Simulation summary

1. NbZrGe₂As₂ in P4mm, No. 99, lattice fixed to that of HfZrGe₂As₂: DFT (PBEsol) mean density of states in a window of roughly ±0.2 eV centred on EF 0.268 states/eV per atom
2. Al₂Si₂O₇ in C2/m, No. 12: r2SCAN meta-GGA ρ 3.430 g/cm^3, average nearest-neighbor distance 1.664 Å, a-axis lattice constant 6.014 Å, cell parameter along the b axis 7.962 Å, c-axis length 4.631 Å, β (conventional cell) 104.1 degrees; vs observed: Al2Si2O7 (metakaolinite): density 2.6 g/cm³ (298 K)
3. AgAlTe₂ in Pmn2₁, No. 31: DFT-LDA calculated band gap 0.00 eV; vs observed: AgAlTe2 (I-42d): band gap 2.35 eV
4. InSb: HSE06 hybrid DFT calculated band gap 0.37 eV; vs observed: band gap 0.17 eV (zincblende, 300 K)
5. Mg₂CdZnSe₄ in R3m, No. 160: r2SCAN meta-GGA lowest ω_opt(Γ) (< 0 if imaginary) 23.53 1/cm
6. Hf₃RuN₄ in Cmmm, No. 65, lattice fixed to that of Hf₃TiN₄: HISS calculated band gap 0.00 eV
7. LiFeF4 in Cmmm: r2SCAN meta-GGA V/N 10.8 Å³ per atom
8. Cd₂SnSiBi₄ in I4̄2m, No. 121: DFT-LDA lowest ω_opt(Γ) (< 0 if imaginary) 19.12 1/cm
9. LiRbKSb in F4̄3m, No. 216: r2SCAN meta-GGA calculated band gap 0.50 eV
10. InNbS₄ in P2/c, No. 13: DFT (PBEsol) (remark: doubtful: differences from other cells or methods may come from unequal k-meshes, smearings or other settings) highest zone-center phonon frequency of the computed cell 381.5 1/cm
11. Zn₂Si₂P₃Sb in C2, No. 5: DFT (PBEsol) V/N 20.5 Å³ per atom
12. BeAg₂I₃Br in Cm, No. 8: GFN1-xTB (tight binding) calculated band gap 3.36 eV
13. 3R-YCuO₂, +2% (112̄0) biaxial strain, out-of-plane dimension fixed: WC calculated minimum direct energy gap 2.739 eV
14. Sb₃AsO₄F₄ in P1, No. 1: r2SCAN+D3(BJ) V/N 17.0 Å³ per atom
15. rock-salt CaO in Fm-3m, -1% biaxial strain in the (110) plane: HSE06 hybrid DFT calculated minimum direct energy gap 5.628 eV; vs observed: unstrained CaO (NaCl structure, Fm-3m): smallest direct gap 6.88 eV (2 K, at X)
16. YAsO3 in R3m: HSE06+BSE lowest direct exciton binding energy 0.975 eV, energy of the lowest optically active exciton 4.777 eV, BSE refractive index at 589 nm 2.027
17. CaLu₂Ru in P4/mmm, No. 123: r2SCAN meta-GGA V/N 26.5 Å³ per atom
18. Sr2MgP2 in Cmc21: PET-MAD-S 1.6+D3(BJ) (machine-learned potential) V/N 26.4 Å³ per atom
19. coesite (SiO₂), +1% (010) biaxial strain, out-of-plane dimension fixed: non-SCC DFTB (tight binding) strain energy 2.072 meV/atom, mean in-plane normal stress in the tension-positive convention 3.046 GPa
20. Sn₃Pb₃S₂Se₄ in C2, No. 5, ε_biax = -0.5% in the (010) plane: r2SCAN meta-GGA maximum first-shell bond length around sulfur 3.229 Å, strain perpendicular to the (010) plane 0.478 %
21. Cd₅ZnSSe₅ in R3, No. 146: DFT (PBEsol) bulk modulus K 55 GPa
22. Au3PO4 in P-3m1: SG4 mean density of states in a window of roughly ±0.4 eV centred on EF 0.518 states/eV per atom
23. YBiV2O8 in I-4m2: r2SCAN meta-GGA enthalpy of formation -2.74 eV atom⁻¹
24. Ba₂Mg₃Ag in R3̄m, No. 166: r2SCAN meta-GGA ρ × λ parallel to the c axis 17.39 10⁻¹⁶ Ω m²